Computed values

With PBEsol, we obtain for elpasolite GaKCs2F6 (remark: without LO-TO splitting) a highest optical phonon frequency at Γ of 508 cm^-1.
With PBEsol, we obtain for Cs2SbOF5 in I4mm (on the lattice of Cs2BiOF5) (remark: without LO-TO splitting) a highest optical phonon frequency at Γ of 769 cm^-1.
With PET-MAD-S 1.6 (machine-learned potential), we obtain for gamma′-Co3Ta (+2.4% isotropic strain within the (111) plane) (remark: without LO-TO splitting) a highest optical phonon frequency at Γ of 259 cm^-1.
Calculations on Zr2CoNi in P21/m (+0.5% biaxial strain in the (001) plane) with EAM (force field) (remark: doubtful: it relaxed to a cell whose proportions differ from the given one's by over 8%; without LO-TO splitting) yield a highest optical phonon frequency at Γ of 274 cm^-1.
With r2SCAN, we obtain for SrAg4P2 in R-3m (remark: without LO-TO splitting) a highest optical phonon frequency at Γ of 235 cm^-1.
With LDA, we obtain for V3SnN in Pm-3m (remark: without LO-TO splitting) a highest optical phonon frequency at Γ of 645 cm^-1.
With HSE06, we obtain for nickel monoboride in Pnma, no. 62 (remark: without LO-TO splitting) a highest optical phonon frequency at Γ of 803 cm^-1.
Calculations on GaPtLa2 in P4/mmm, no. 123 with PET-OMat-S (machine-learned potential) (remark: without LO-TO splitting) yield a highest optical phonon frequency at Γ of 114 cm^-1.
Calculations on Sb2Se3 in P21/m with PBEsol (remark: without LO-TO splitting) yield a highest optical phonon frequency at Γ of 211 cm^-1. As measured, Sb2Se3 (Pnma) has a highest zone-centre phonon of 213 cm⁻¹ (at 300 K, by Raman spectroscopy, on a single crystal).
With PBEsol, we obtain for Y2CS in R3m (remark: without LO-TO splitting) a highest optical phonon frequency at Γ of 491 cm^-1.
Calculations on Au2SnSb in Pm, no. 6 with SevenNet-0 (machine-learned potential) (remark: without LO-TO splitting) yield a highest optical phonon frequency at Γ of 104 cm^-1.
Calculations on rock-salt scandium monosulfide in Fm-3m, no. 225 (uniaxial [110] strain of +1.2%) with HSEsol (remark: without LO-TO splitting) yield a highest optical phonon frequency at Γ of 344 cm^-1.
With PBEsol, we obtain for Pt2TiZrSi2 in P-4m2, no. 115 ((100) plane strained biaxially by -2.4%, remaining dimensions unchanged) (remark: without LO-TO splitting) a highest optical phonon frequency at Γ of 385 cm^-1.
With HSE06, we obtain for ZrTi2Al4 in I4/mmm (remark: without LO-TO splitting) a highest optical phonon frequency at Γ of 414 cm^-1.
Calculations on chalcopyrite zinc silicon nitride (at p = 1.5 GPa) with PBEsol (remark: without LO-TO splitting) yield a highest optical phonon frequency at Γ of 891 cm^-1.
Calculations on BCl in P42/nmc, no. 137 (at p = 2 GPa) with PET-OMat-S+D3(BJ) (machine-learned potential) (remark: without LO-TO splitting) yield a highest optical phonon frequency at Γ of 1405 cm^-1. In the lab, BCl (P42/nmc) at ambient pressure shows a highest zone-centre phonon of 1302 cm⁻¹ (Raman and infrared spectroscopy).